First-principles data

We ran DFT-r2SCAN on a (100)-cut slab of PdNiGe2 (ca. 9 Å thick, in the ordered crystal's own setting, outermost Ni sites occupied by Pt) and found that its computed energy gap is 0.00 eV.

When Sc5Ga3O12 (R3) is calculated with PBE+rVV10L, the computed energy gap is 3.93 eV.

We ran PBE0@PBE on a (11-20)-oriented surface of Al3PAs2 (P3m1) (film thickness 4.0 Å) and found that its computed energy gap is 3.47 eV.

When a (11-20)-oriented surface of Zn2SSe (R3m) (film thickness 7.9 Å) is calculated with DFT-PBE, the computed energy gap is 2.11 eV.

We ran HSE06@PBE on AlSi2TaO8 (I-4m2) and found that its computed energy gap is 6.03 eV.

Measurements on bulk SiO2 (P42/mnm) find an optical gap of 8.75 eV (single crystal, 290 K, optical absorption threshold). We ran HSE06@PBE on a (001)-oriented surface of rutile-type silicon(IV) oxide (film thickness 4.0 Å) and found that its computed energy gap is 3.93 eV.

We ran HSEsol on a (010)-oriented surface of GeSiN2O (Cm) (film thickness 7.5 Å) and found that its computed energy gap is 3.06 eV.

Experimentally, WSSe (P3m1) has an optical gap of 1.89 eV (film, 1 layer, 4 K, reflectance contrast and photoluminescence). When a freestanding sheet of WSSe (P-3m1) (1 layer thick) is calculated with GLLB-SC, the computed energy gap is 2.44 eV.

When a (0001)-oriented surface of D024 HfPd3 (P6_3/mmc) (film thickness 16.3 Å) is calculated with DFT-PBE, the computed energy gap is 0.00 eV.

Experiment gives MgZn (oP4 (AuCd type), Pmma) a band gap of 0 eV (a metal, no gap). We ran DFT-r2SCAN on MgZn (Amm2) and found that its computed energy gap is 0.00 eV.

As measured, bulk ZrO2 (phase not stated) has a band gap of 5.8 eV (indirect). When the (100) surface of ZrO2 (Pca21) (5.3 Å film) is calculated with r2SCAN0, the computed energy gap is 6.36 eV.

We ran DFT-PBEsol on a (100)-oriented surface of In5P4As (Imm2) (film thickness 8.5 Å) and found that its computed energy gap is 1.24 eV.